PET-OMAD-S (machine-learned potential) run on NbVCu2Ge4 (space group P4mm) finished: bulk modulus = 141 GPa
HSE12s run on Cd2Hg3S3Se2 (space group Imm2) finished: computed smallest direct gap = 0.829 eV, hole mass (harmonic mean over directions) = 0.203 m_e
PET-OMAD-S (machine-learned potential) run on alpha′-Ag3In, uniaxially strained by +1% along [111] finished: volume = 17.8 Å³/atom; vs measured: unstrained Ag3In (Pm-3m): volume = 17.79 Å³/atom (diffraction)
HSE06 run on TaAgCu4 (space group F-43m) (remark: without LO-TO splitting) finished: highest zone-center phonon frequency = 352 cm-1
PBEsol run on Ba2Pd2SiGe5 (space group Amm2), +1.2% shear strain between [010] and [100] finished: computed band gap = 0.00 eV
r²SCAN run on In2Al5As6Sb (space group R3m), -0.75% (0001) biaxial strain finished: volume = 24.9 Å³/atom
PET-OMat-S (machine-learned potential) run on Sn2Si3Ge3 (space group Cm) finished: longitudinal speed of sound in a polycrystal = 4.971 km/s, transverse speed of sound in a polycrystal = 2.956 km/s, elastic Debye temperature = 333.0 K
PET-OMAD-S+D3(BJ) (machine-learned potential) run on GePTe3 (space group R-3) finished: volume = 25.3 Å³/atom
r2SCAN+D3(BJ)-ATM run on Li2GaRhO4 (space group P2/m) finished: mean electronic relative permittivity = 4.641, long-wavelength refractive index (mean over directions) = 2.154
PBEsol run on KCaSb (space group P4/nmm) finished: bulk modulus = 20 GPa
PBEsol run on LiSr2NS (space group P4/mmm) (remark: without LO-TO splitting) finished: highest zone-center phonon frequency = 610 cm-1
r2SCAN+D3(BJ) run on VMoSSe3 (space group P3m1), in the TaMoSSe3 lattice finished: density of states within about 0.2 eV of the Fermi level = 0.107 states/eV per atom, spin polarisation near the Fermi level = -10.97 %, largest spin moment on one atom = 1.119 μB
rMS-RPBEl run on MnBi2O6 (space group P-31m) (remark: not the ground state) finished: formation energy = -0.81 eV/atom
r²SCAN run on Al3P2Sb (space group Cm) finished: formation energy = -0.52 eV/atom
r2SCAN-L run on Ni5Sn (space group Cmmm) (remark: doubtful: it includes the strain energy of another functional's geometry) finished: formation energy = -0.06 eV/atom
r2SCAN+D4 run on Sr2CaB2O6 (space group C2/m) (remark: doubtful) finished: hole mass (harmonic mean over directions) = 1.667 m_e
r²SCAN run on cadmium monoxide (CdO) (space group R3m), uniaxially strained by +1% along [0001] finished: lowest optical phonon at the zone centre (negative if imaginary) = 44.25 cm⁻¹
PBEsol run on titanium(II) fluoride (TiF2) (space group R3m) finished: computed band gap = 1.38 eV
r2SCAN-L run on Ca2ZnSi (space group Amm2) finished: density of states within about 0.2 eV of the Fermi level = 0.491 states/eV per atom, mean Fermi velocity = 3.559 10⁵ m/s
r²SCAN run on Sc6In4AlGa (space group I4/mmm) finished: volume = 21.1 Å³/atom
PBEsol+SOC run on gamma''-NbNi3 (space group I4/mmm) finished: density of states within about 0.4 eV of the Fermi level = 0.529 states/eV per atom
PET-MAD-S 1.6 (machine-learned potential) run on aluminium antimonide (AlSb) (space group F-43m), -1.2% (001) biaxial strain finished: energy relative to the unstrained cell = 2.032 meV/atom, mean in-plane stress, positive in tension = -0.897 GPa
r²SCAN run on Rb2KAt3 (space group P-3m1) finished: mean electron effective mass = 0.29 m_e
r²SCAN run on B2Ga2Al3As7 (space group R3m) finished: lowest optical phonon at the zone centre (negative if imaginary) = 41.68 cm⁻¹